Computed values

compound; space group; case; theory; result; experiment
rutile RuO2; -; under biaxial strain of -3% in the (001) plane; GGA-PBEsol; "density of states within about 0.2 eV of the Fermi level 0.508 states/eV per atom; Drude plasma energy (mean over directions) 3.577 eV; Drude plasma energy (in the basal plane) 3.601 eV; Drude plasma energy (along c) 3.529 eV; resistivity times mean free path, ρλ (mean over directions) 12.34 10⁻¹⁶ Ω m²; resistivity times mean free path, ρλ (in the basal plane) 12.50 10⁻¹⁶ Ω m²"; unstrained RuO2 (P42/mnm): plasma energy = 5.22 eV (Drude term of Drude-Lorentz fit, bulk), plasma energy = 3.16 eV (in the basal plane, reflectivity)
trigonal AuCuGe2; #164; fixed AuCuSn2 cell; GGA-PBEsol; "density of states within about 0.2 eV of the Fermi level 0.397 states/eV per atom; mean Fermi velocity 9.562 10⁵ m/s; Drude plasma energy (mean over directions) 7.175 eV; Drude plasma energy (in the basal plane) 7.562 eV; Drude plasma energy (along c) 6.328 eV; resistivity times mean free path, ρλ (mean over directions) 9.775 10⁻¹⁶ Ω m²"; -
tetragonal TaRuGe; #129; -; GGA-PBEsol; "density of states within about 0.2 eV of the Fermi level 0.610 states/eV per atom; shear modulus (Hill average) 70.73 GPa; Young's modulus (Hill average) 190.0 GPa; elastic constant C11 252.3 GPa; elastic constant C12 141.0 GPa; elastic constant C13 170.1 GPa"; -
cubic Laves phase CaIr2; -; fixed YIr2 cell; GGA-PBE; density of states within about 0.2 eV of the Fermi level 1.010 states/eV per atom; -